First-principles data

Crystal & Symmetry & Case & expt. & Method & Remark & Result \\
\hline
silicon diselenide & No. 72 & - & - & PBE+D3(BJ) & - & lowest zone-centre optic mode frequency (negative when imaginary) 56.31 cm⁻¹; average high-frequency dielectric constant 5.618; long-wavelength index of refraction (isotropic average) 2.370 \\
Zn₄GeSi₃N₈ & No. 81 & biaxial ε∥ = +0.8%, (110) plane & - & r2SCAN & - & c lattice constant 8.481 Å; density ρ 5.178 g/cm^3; average nearest-neighbor distance 1.832 Å; min. N–1NN distance 1.751 Å; longest center-to-vertex distance in the N coordination polyhedron 2.055 Å; (110) out-of-plane strain -0.476 % \\
nickel oxide & No. 225 & - & ordered moment = 1.698 μB (for Ni, 300 K, neutron powder diffraction) & rev-vdW-DF2 & not the ground state & electronic density of states near the Fermi level (within about 0.2 eV) 0.870 states/eV per atom; mean Fermi velocity ⟨vF⟩ 3.458 10⁵ m/s; spin polarization ratio near the Fermi energy -18.55 %; largest local spin magnetic moment μ_spin 1.049 μ_B \\
HfZrTiN₃ & No. 44 & biaxial ε∥ = -3%, (001) plane & - & PET-OMAD-S (machine-learned potential) & - & strain-induced change in total energy 31.93 meV/atom; average in-plane stress (σxx + σyy)/2 (tensile > 0) -16.47 GPa \\
aluminum & No. 225 & - & volume = 16.41 Å³/atom (diffraction) & EAM (force field) & - & mean atomic volume 16.6 Å³/atom \\
Co₃Cu & No. 139 & biaxial ε∥ = -0.8%, (110) plane & - & PBEsol & - & electronic density of states near the Fermi level (within about 0.2 eV) 1.252 states/eV per atom; mean Fermi velocity ⟨vF⟩ 2.477 10⁵ m/s; spin polarization ratio near the Fermi energy -74.04 %; largest local spin magnetic moment μ_spin 1.714 μ_B; strain-induced change in total energy 1.894 meV/atom; average in-plane stress (σxx + σyy)/2 (tensile > 0) -3.163 GPa \\
TaCu & No. 187 & - & - & PBEsol & - & electronic density of states near the Fermi level (within about 0.2 eV) 0.635 states/eV per atom; mean Fermi velocity ⟨vF⟩ 4.816 10⁵ m/s \\
TiVCSn & No. 156 & external pressure of 12 GPa & - & PET-OMat-S (machine-learned potential) & - & mean atomic volume 15.7 Å³/atom \\
tetragonal silicon disulfide & No. 122 & - & SiS2 (Ibam): formation enthalpy = -250.6 kJ/mol (298 K) & LDA & doubtful: it includes the strain energy of another functional's geometry & formation energy per atom -0.75 eV/atom \\
Sr₃CdIrO₆ & No. 167 & biaxial ε∥ = +1.6%, (0001) plane & - & LDA & - & (0001) out-of-plane strain -1.068 % \\
BaPbPI & Pmm2 & - & - & PBE & without LO-TO splitting & ω_max(Γ) 247 cm⁻¹ \\
Nb4Al3C6 & P63/mmc & - & - & PBEsol & - & mean atomic volume 11.1 Å³/atom \\